crystal & space group & system & theory & remark & result & experiment \\
\hline
rhombohedral InGaSeTe & No. 160 & (0001) in-plane biaxial strain of +1.2% & PET-OMat-S+D3(BJ) (machine-learned potential) & - & lowest optical phonon at the zone centre (negative if imaginary) 39.80 cm⁻¹ & - \\
orthorhombic Li$_{3}$VO$_{4}$ & No. 31 & pressurized to 3 GPa & PET-MAD-S 1.6 (machine-learned potential) & - & volume 10.1 Å³ per atom & Li3VO4 (Pmn21) at ambient pressure: volume = 10.65 Å³/atom (diffraction) \\
orthorhombic Hf$_{2}$ZrNbO$_{8}$ & No. 25 & - & MACE-MPA-0 (machine-learned potential) & without LO-TO splitting & highest zone-center phonon frequency 683 cm⁻¹ & - \\
tetragonal BaTiO$_{3}$ & - & (001) in-plane biaxial strain of -0.75% & LDA & - & mean electronic relative permittivity 6.187; long-wavelength refractive index (mean over directions) 2.487; birefringence (extraordinary less ordinary index) -0.161 & unstrained BaTiO3 (P4mm): electronic permittivity = 5.8 (from n squared), refractive index = 2.4 (average), size of the birefringence = 0.097 (single crystal, at 450 nm) \\
tetragonal CuAgCl$_{2}$ & No. 115 & pressurized to 1 GPa & GFN1-xTB (tight binding) & doubtful: it relaxed to a cell whose proportions differ from the given one's by over 8% & volume 23.4 Å³ per atom & - \\
monoclinic ordered PtGe$_{0.25}$Si$_{0.75}$ & No. 6 & - & PBE & - & formation energy -0.61 eV per atom & - \\
NaCl-type SnS & - & - & optB88-vdW & - & longitudinal speed of sound in a polycrystal 4.596 km/s; transverse speed of sound in a polycrystal 2.654 km/s; elastic Debye temperature 297.4 K & SnS (Pnma): longitudinal speed of sound = 3715 m/s (ultrasonic pulse echo), transverse speed of sound = 1.701 km/s (ultrasonic pulse echo); SnS (phase not stated): Debye temperature = 270 K (80 K) \\
TiW & Cmmm & - & CHGNet 0.3.0 (machine-learned potential) & - & volume 16.2 Å³ per atom & - \\
antiperovskite Fe$_{3}$RhN & No. 221 & (001) in-plane biaxial strain of -1% & r2SCAN & - & net magnetic moment 1.91 μB per atom & unstrained Fe3RhN (Pm-3m): net moment = 1.66 μB/atom (from the saturation magnetisation) \\
GeSi5N8 & Pm & -3.6% biaxial strain in the (100) plane & PBEsol & - & energy relative to the unstrained cell 41.52 meV/atom; mean in-plane stress, positive in tension -17.73 GPa & - \\
cubic Pb$_{3}$SnO & No. 221 & - & PBEsol & doubtful & density of states within about 0.2 eV of the Fermi level 0.315 states/eV per atom & - \\
rock-salt LiCl & Fm-3m & - & PBEsol & - & volume 16.2 Å³ per atom & volume = 17.00 Å³/atom (diffraction) \\
rhombohedral GaAl$_{3}$P$_{3}$As & No. 160 & +3% strain applied along the [0001] axis & MACE-MPA-0+D3(BJ) (machine-learned potential) & - & energy relative to the unstrained cell 8.196 meV/atom; uniaxial stress, positive in tension 4.240 GPa & - \\
WVS4 & P-6m2 & - & LDA & - & density of states within about 0.2 eV of the Fermi level 0.484 states/eV per atom; spin polarisation near the Fermi level -12.20 %; largest spin moment on one atom 0.205 μB & - \\
orthorhombic Sb & No. 64 & pressurized to 2 GPa & r2SCAN+rVV10 & - & density of states within about 0.4 eV of the Fermi level 0.282 states/eV per atom & - \\
tetragonal Li$_{2}$MnZrF$_{8}$ & No. 82 & - & PBE+U & - & formation energy -3.55 eV per atom & - \\